When Ag$_{\mathrm{Zn}}$ (site 4 of 4) in magnesium zinc oxide (MgZn$_2$O$_3$) (#156) (on 1 of 16 sublattice sites) is calculated with DFT-r2SCAN, the lattice constant a is 3.256 Å, the lattice constant c is 15.62 Å, the mean distance from the doped site to its 4 nearest neighbours is 2.197 Å and the change in volume per atom is 1.209 %.
We ran DFT-r2SCAN on hafnium niobium carbide (Hf$_2$Nb$_2$C$_3$) (#2) and found that its lattice constant a is 3.239 Å, its lattice constant b is 5.513 Å and its lattice constant c is 5.641 Å.
When ZrTi3N4 (I4/mmm) is calculated with DFT-r2SCAN, the lattice constant a is 4.343 Å and the lattice constant c is 8.664 Å.
When Br$_{\mathrm{Te}}$ (next to 3 Ti) in TiZrSe$_2$Te$_2$ (#156) (on 1 of 8 sublattice sites) is calculated with r2SCAN+D3(BJ), the lattice constant a is 3.770 Å, the lattice constant c is 12.82 Å, the mean distance from the doped site to its 3 nearest neighbours is 2.720 Å and the change in volume per atom is -0.601 %.
When Pd$_{\mathrm{Mg}}$ in antifluorite Mg$_2$C (2.5% Pd-doped) is calculated with DFT-r2SCAN, the lattice constant a is 5.423 Å, the mean distance from the doped site to its 4 nearest neighbours is 2.461 Å and the change in volume per atom is 0.050 %.
When Fe substituting for Ni in BaH2Ni3V2O10 (R-3m) (1 in 6) is calculated with DFT-PBEsol (remark: not the ground state), the lattice constant a is 5.801 Å, the lattice constant c is 20.73 Å, the mean distance from the doped site to its 6 nearest neighbours is 2.053 Å and the change in volume per atom is 0.430 %.
We ran DFT-r2SCAN on Ga$_{\mathrm{Al}}$ in LaZn$_2$Al$_2$ intermetallic (#139) (on 1 of 10 sublattice sites) and found that its lattice constant a is 4.247 Å, its lattice constant c is 10.93 Å, its mean distance from the doped site to its 4 nearest neighbours is 2.587 Å and its change in volume per atom is -0.157 %.
When Li$_2$B$_2$S$_5$ (#63) is calculated with DFT-HSE06, the lattice constant a is 15.91 Å, the lattice constant b is 6.553 Å and the lattice constant c is 6.943 Å. In the lab, it shows a = 15.864, b = 6.433, c = 6.862 Å (diffraction, on the paper's own axes).